Formula; Symmetry; System; Theory; Remark; Result; observed
TaPd6Zn; P4/mmm; neutral Pd vacancy (next to 8 Pd and 4 Zn), 32-atom cell; DFT (r2SCAN); -; average DOS within approximately ±0.4 eV of the Fermi level 0.408 states/eV per atom; -
Ga₂Mo₂C; No. 194; -; SG4; -; average DOS within approximately ±0.4 eV of the Fermi level 0.434 states/eV per atom; -
keatite (SiO2); P43212; Zn substituting for Si (site 1 of 2), 1 in 12; DFT (PBEsol); -; substitution energy 9.1 eV; -
CuSiO3; Pmma; V substituting for Cu, 12.5% V; r²SCAN+D3(BJ); not the ground state; "net spin magnetization integrated over the cell 8.001 Bohr magnetons; largest local magnetic moment (spin contribution) 1.599 Bohr magnetons"; -
KHSe₃; No. 2; -; hybrid DFT (HSE06); -; calculated band gap Eg 1.5 eV; -
Al₆Cu₃Rh; No. 156; Ga_{Al} (site 1 of 6), 1 in 18; hybrid DFT (HSE06); -; substitution energy 0.2 eV; -
Ag₃FeF₇; No. 8; -; PBEsol+DMFT; -; "largest long-lived d-shell local moment in the paramagnetic state 4.813 Bohr magnetons; largest instantaneous d-electron local moment 4.831 Bohr magnetons"; -
Sc₄As₃Se; No. 221; -; hybrid DFT (HSE06); -; "Hill-averaged Poisson ratio 0.223; speed of sound (longitudinal, polycrystalline) 6.012 km/s; vt (polycrystal) 3.588 km/s; Debye temperature from elastic wave velocities 433.4 K"; -
HfZrTi2Mn2Ru2; P-4m2; -; WC; -; calculated band gap Eg 0.0 eV; -
MnCuYTe₃; No. 63; -; hybrid DFT (HSE06); -; largest local magnetic moment (spin contribution) 4.514 Bohr magnetons; -
Be₂H₄BNO₃F₂; No. 146; Beᵢ (q = 0), 52-atom cell, from the pure elements; rVV10; doubtful: the cells may differ in a second way, such as a distortion that only some of them made, so their differences needn't come from the stated change; defect formation energy -0.7 eV; -
Ba3SrO3; R3m; -; SCAN; doubtful: it includes the strain energy of another functional's geometry; ΔE_mix vs. P4̄3m Ba₄O₃ and P4̄3m Sr₄O₃ 8.711 meV/atom; -
β-MoMgO₄; No. 12; -; DFT (LDA); -; "calculated largest gap near EF 3.786 eV; calculated ε(lowest unoccupied) − ε(highest occupied) 3.786 eV"; band gap 4.97 eV (single crystal, optical absorption edge)
D019 Ir₃Mo; -; -; DFT (PBEsol); -; average DOS within approximately ±0.4 eV of the Fermi level 0.616 states/eV per atom; -
TaCsAs₂O₈; No. 12; -; hybrid DFT (HSE06); doubtful: two programs disagree under PBEsol; mh* (harmonic average over directions) 4.238 m₀; -
AgCu2O4; C2/c; Pt substituting for Cu, 1 in 8; r²SCAN+SOC; -; average DOS within approximately ±0.4 eV of the Fermi level 0.357 states/eV per atom; -
SnFr₂I₄; No. 139; (100) surface, 6.1 Å film; DFT (r2SCAN); -; specific surface energy 0.1 J m⁻²; -
FePdP; P4/nmm; (100) surface, 9.0 Å film; hybrid DFT (HSE06); -; net magnetic moment μ 0.8 μB/atom; -
Sc₂Y₂Sb₃Te; No. 65; -; DFT (LDA); -; average DOS within approximately ±0.4 eV of the Fermi level 0.383 states/eV per atom; -
ZrFe₆Ge₄; No. 166; (0001) surface, 6.6 Å film; DFT (r2SCAN); "not the ground state; doubtful"; "average DOS within approximately ±0.2 eV of the Fermi level 0.482 states/eV per atom; near-EF spin polarization -7.59 %"; -
Ba₂Se₃; No. 2; (010) surface, 9.8 Å film; HISS; -; ionization potential 4.5 eV; -
Cs2NaTiCl6; -; (110) film, about 11 Å thick, with Br for the outermost Cl; DFT (r2SCAN); -; ionization potential 4.8 eV; -
MgCa₄; No. 87; (101) surface, 11.1 Å film; DFT (r2SCAN); -; calculated band gap Eg 0.0 eV; -
NiPtFe₂; No. 139; Zn_{Fe}, 1 in 16; DFT (r2SCAN); -; substitution energy -0.1 eV; -